marcasite-type FeSe2 | rSCAN (remark: doubtful: it includes the strain energy of another functional's geometry) | ΔE_f: -0.32 eV/atom [experimental value: formation enthalpy -108.7 kJ/mol, or -0.3755 eV/atom (powder, 298.15 K, assessed thermochemical data)]
(001) monoclinic Mo6W surface in C2/m, film thickness 10.4 Å | GGA-PBE | γ_surf: 3.12 J/m2
WAl5 in P6322, (10-10) surface, 8.5 Å film | r²SCAN | γ_surf: 2.22 J/m2
zinc-blende SiGe in F-43m, (110) surface, 7.9 Å film, hydrogen-capped | HSE06@PBE | calculated E_g (direct): 1.871 eV
orthorhombic ZnCdSeS in Pmm2, arsenic substitutional on sulfur, on 1 of 8 sublattice sites | MACE-MPA-0+D3(BJ) (machine-learned potential) | substitutional energy: 1.78 eV
monoclinic Zn2Mg3HgS4Se2 in Cm | r²SCAN | average bond length from Zn to its 4 closest atoms: 2.396 Å | average bond length from Mg to its 4 closest atoms: 2.487 Å
(110) fcc Co surface, film thickness 5.0 Å | r²SCAN+rVV10 | WF: 4.58 eV [experimental value: Co (fcc, Fm-3m): work function 5 eV]
hexagonal Ga3ScC3 in P63/mmc, neutral gallium-on-scandium antisite defect, 56 atoms per supercell, pure elements as reference | r²SCAN | E_f: 4.70 eV
orthorhombic Mo2WTaSe8 in Pmm2, iodine substitutional on selenium (next to 1 Mo and 2 W), on 1 of 16 sublattice sites | rev-vdW-DF2 | substitutional energy: 1.07 eV
hexagonal ZnPd3 in P63/mmc | GGA-PBE | cell parameter a: 5.546 Å | lattice constant c: 4.502 Å | mass density: 10.65 g cm⁻³ | average nearest-neighbor distance: 2.749 Å | shortest interatomic distance: 2.748 Å
(11-20) rhombohedral AlGaLa2O6 surface in R-3, film thickness 10.8 Å | LDA | average nearest-neighbor distance: 1.969 Å | z_max − z_min of the slab's atomic positions: 10.08 Å | shortest interatomic distance: 1.803 Å
(11-20) rhombohedral GeSi3 surface in R3m, 5.8 Å slab, dangling bonds saturated with H | PW91 (remark: doubtful: it includes the strain energy of another functional's geometry) | surface formation energy with respect to the bulk and H2 molecules: 0.159 J/m2